monoclinic Y-Rh-Ni compound YRhNi$_2$ (C2/m) by r2SCAN+rVV10 → net spin moment 0.28 μB/atom
tetragonal MgMnO$_2$ (magnesium manganese oxide) (P4/mmm) by OFR2 (remark: not the ground state) → net spin moment 1.22 μB/atom
triclinic AuO$_2$F$_6$ (P$\bar{1}$), at 2 GPa by HSE06+D3(BJ) → net spin moment 0.11 μB/atom
rhombohedral Ba$_2$SrMn$_2$O$_8$ (barium strontium manganese oxide) (R$\bar{3}$m), biaxial ε$_∥$ = +1.5%, (0001) plane by PBEsol+U → net spin moment 0.31 μB/atom
cubic Co-Zn-Sn compound Co$_2$ZnSn (Fm$\bar{3}$m), biaxially strained by +2.4% in the (110) plane, cell otherwise fixed by rMGGAC (remark: doubtful: the run may have ended in a false, metastable or unconverged electronic or spin state) → net spin moment 0.38 μB/atom
monoclinic Fe-Co-Ga compound FeCoGa$_2$ (C2/m) by SOGGA11 → net spin moment 0.08 μB/atom
monoclinic Cr-Co compound CrCo$_2$ (C2/m), with the lattice vectors of CrRh$_2$ by DFT (PBEsol) (remark: doubtful) → net spin moment 0.64 μB/atom
L10 NiFe (P4/mmm), +1.5% biaxial strain in the (110) plane, other dimensions held by LDA+SOC → net spin moment 1.61 μB/atom [experiment: unstrained Fe0.5Ni0.5 (alloy, Fm-3m): saturation moment per atom 1.69 μB (experimental value quoted from Swartzendruber et al.)]